Computed values

Within DFT (PBE), tetragonal hafnium tin sulfide (HfSnS$_{4}$) (I-4, no. 82) is found to have a theoretical band gap of 1.52 eV. Ga2AlSbAs2 (P3m1) was studied in DFT (PBE) (remark: without LO-TO splitting), where its highest zone-center phonon frequency equals 353 cm⁻¹. Within PET-OMat-S (machine-learned potential), monoclinic CoNi$_{7}$SiGe$_{7}$ (Cm, no. 8) (ε$_{biax}$ = +2.25% in the (100) plane, all other strains zero) is found to have an energy relative to the unstrained cell of 10.88 meV/atom and a mean in-plane stress, positive in tension of 5.466 GPa. TiSi4C5 (R3m) (+2% biaxial strain in the (0001) plane) was studied in DFT (PBEsol), where its hole mass (harmonic mean over directions) equals 0.804 m_e, its energy relative to the unstrained cell equals 13.28 meV/atom and its mean in-plane stress, positive in tension equals 9.495 GPa. monoclinic ordered Ga$_{0.5}$Al$_{1.5}$O$_{3}$ (Cm, no. 8) (+1% axial strain in the [100] direction) was studied in DFT (PBE), where its longest distance from O to its first shell of neighbours equals 2.083 Å and its mean transverse strain equals -0.278 %. L10 FePd was studied in DFT-LDA, where its density of states within about 0.2 eV of the Fermi level equals 0.635 states/eV per atom, its mean Fermi velocity equals 4.727 10⁵ m/s, its spin polarisation near the Fermi level equals -52.59 % and its largest spin moment on one atom equals 2.725 μB. In the lab, it shows an ordered moment of 3.01 μB (for Fe, extrapolated from room temperature to 0 K, by neutron diffraction). orthorhombic CdZn$_{3}$S$_{2}$Te$_{2}$ (Cmm2, no. 35) was studied in Stillinger-Weber (force field), where its volume equals 25.3 Å³ per atom. monoclinic GeSi$_{2}$ (C2/m, no. 12) ((001)-plane biaxial strain: -3%) was studied in DFT (PBEsol) (remark: doubtful: the gap is so narrow that the bands may be crossed or inverted), where its theoretical band gap equals 0.07 eV. orthorhombic ordered GaP$_{0.75}$Sb$_{0.25}$ (Amm2, no. 38) was studied in MACE-MPA-0 (machine-learned potential), where its lowest optical phonon at the zone centre (negative if imaginary) equals 57.23 cm⁻¹. A free-standing 2D crystal of lead oxide (PbO) was studied in DFT (PBE), where its electron affinity equals 2.05 eV. Within PBE+U, monoclinic potassium nickel fluoride (K$_{2}$NiF$_{5}$) (C2/m, no. 12) is found to have a lattice constant a of 13.08 Å, a lattice constant b of 5.764 Å, a lattice constant c of 7.322 Å and a β of the conventional cell of 117.5 °. orthorhombic In-Sn compound InSn (Cmme, no. 67) ((100)-plane biaxial strain: -3%) was studied in DFT (PBE), where its longest distance from In to its first shell of neighbours equals 3.520 Å and its strain normal to the (100) plane equals 5.014 %. Sr2CuO3 (Immm) (-1.5% uniaxial strain along [010]) was studied in DFT (PBE), where its density of states within about 0.2 eV of the Fermi level equals 0.125 states/eV per atom and its energy relative to the unstrained cell equals 1.701 meV/atom. Within SevenNet-0+D3(BJ) (machine-learned potential), trigonal copper aluminum gallium oxide (Cu$_{2}$AlGaO$_{4}$) (P-3m1, no. 164) is found to have a lowest optical phonon at the zone centre (negative if imaginary) of 47.75 cm⁻¹. cubic calcium hafnium tin oxide (Ca$_{2}$HfSnO$_{6}$) (Fm-3m, no. 225) (under 4.5 GPa) was studied in r2SCAN meta-GGA, where its theoretical band gap equals 4.74 eV. hexagonal W$_{3}$ZrS$_{4}$Se$_{4}$ (P-6m2, no. 187) ((0001)-plane biaxial strain: -1.2%) was studied in GFN1-xTB (tight binding) (remark: doubtful: it relaxed to a cell whose proportions differ from the given one's by over 8%), where its volume equals 18.7 Å³ per atom.